| Compound | Symmetry | Theory | Volume [Å³ per atom] | measured |
|---|---|---|---|---|
| α-thorium disilicide | - | r2SCAN meta-GGA | 20.5 | volume 20.35 Å³/atom (diffraction) |
| BaZnSb2 | I4/mmm, #139 | r2SCAN+rVV10 | 29.7 | - |
| SrY2H4O2 | I4/mmm | r2SCAN meta-GGA | 14.0 | - |
| KBaAs | F-43m, #216 | r2SCAN+rVV10 | 38.9 | - |
| rocksalt magnesia | - | r2SCAN meta-GGA | 9.3 | volume 9.34 Å³/atom (diffraction) |
| Zn2Ga2O5 | Imm2, #44 | r2SCAN meta-GGA | 12.9 | - |
| nitrogen oxide trifluoride | Pa-3, #205 | r2SCAN meta-GGA | 13.9 | - |
| Li3Ba2NbN4 | Cc, #9 | HSE06 hybrid DFT | 15.5 | - |
| Rb2WO3(TeO3) | P-43m, #215 | r2SCAN meta-GGA | 16.3 | - |
| V2WSe3S3 | P63cm, #185 | r2SCAN+rVV10 | 19.1 | - |
| AcNbO4 | I41/a, #88 | r2SCAN meta-GGA | 15.3 | - |
| LiAsP2O7 | C2 | r2SCAN meta-GGA | 11.4 | - |